cubic K2LiAlH6 (#225) / WC / cell volume per atom: 11 Å³ per atom
monoclinic YCuTeS (#8) / PBEsol / hole effective mass (harmonic mean over directions): 0.249 m_e / isotropic shear modulus μ (Hill approximation): 30.58 GPa / isotropic Young's modulus in the Voigt–Reuss–Hill (VRH) scheme: 80.05 GPa / highest zone-center phonon frequency of the computed cell: 296.6 cm-1 / excess enthalpy over a mechanical mixture of P3m1 YCuS2 and P3m1 YCuTe2: 36.10 meV atom⁻¹ / Voigt-Reuss-Hill Poisson ratio ν_VRH: 0.309
hexagonal NaBrF2 (#194) / PBEsol / static dielectric constant κ: 6
LiNbO3-type LiTaO3, -1.6% biaxial strain parallel to (10-10) / PET-MAD-S 1.6 (machine-learned potential) / cell volume per atom: 10 Å³ per atom [lab value: unstrained LiTaO3 (R3c): volume = 10.57 Å³/atom (293 K, diffraction)]
orthorhombic HfZr3CN2 (#44) / HSE03+SOC / theoretical VBM–CBM gap: 0.0 eV
orthorhombic V3Ge2Sn (#44) / revTPSS (remark: doubtful) / mean density of states in a window of roughly ±0.2 eV centred on EF: 0.956 states/eV per atom / degree of spin polarisation around EF: 3.05 % / largest on-site spin moment: 1.897 μ_B
tetragonal Rb2NaLiSe2 (#115) / PBEsol / density ρ: 3.528 g/cm^3 / mean nearest-neighbor separation: 3.027 Å / a: 4.710 Å / lattice constant c: 7.612 Å / average of the 4 shortest interatomic distances from the Se site: 2.801 Å
cubic Ba4Te3O (#221) / HSE06 (remark: doubtful: it includes the strain energy of another functional's geometry) / E_f: -1.9 eV/atom